CdZn5S6 in P3m1, +1.5% biaxial strain in the (0001) plane by Stillinger-Weber (force field) => atomic volume 20.9 Å³/atom
trigonal GaAl2 in P-3m1, #164 by PET-OMAD-S (machine-learned potential) => atomic volume 16.6 Å³/atom
hexagonal Au2ZnIn in P-6m2, #187, under an applied pressure of 0.5 GPa by LDA => atomic volume 19.3 Å³/atom
monoclinic CdSn5O6 in Cm, #8 by MACE-MPA-0+D3(BJ) (machine-learned potential) => atomic volume 18.0 Å³/atom
LiAg3O2 in Ibam, +1.5% biaxial strain in the (001) plane by GGA-PBEsol => atomic volume 13.9 Å³/atom; vs experimental value: unstrained LiAg3O2 (Ibam): volume 14.10 Å³/atom (diffraction)
tetragonal Cu2TlSe2 in I4/mmm, #139, uniaxially strained by +3% along [100] by PET-OMat-S (machine-learned potential) => atomic volume 21.7 Å³/atom
orthorhombic Mg2CdZn2Te5 in Imm2, #44, ε_biax = -1.5% in the (010) plane by GGA-PBEsol => atomic volume 30.7 Å³/atom
Li2InSn in Fm-3m, at 6 GPa by PET-OMAD-S (machine-learned potential) => atomic volume 16.8 Å³/atom
monoclinic SnSi3C2Ge2 in Cm, #8, uniaxially strained by +2% along [001] by GFN1-xTB (tight binding) => atomic volume 17.1 Å³/atom
rock-salt TiN in Fm-3m, +3% biaxial strain in the (001) plane by r²SCAN => atomic volume 10.0 Å³/atom; vs experimental value: unstrained TiN (Fm-3m): volume 9.49 Å³/atom (diffraction)
GeSi2 in Imma, at 4.5 GPa by GGA-PBEsol => atomic volume 20.0 Å³/atom
trigonal Mn2NCl in P3m1, #156, ferromagnetic by GGA-PBEsol => atomic volume 12.5 Å³/atom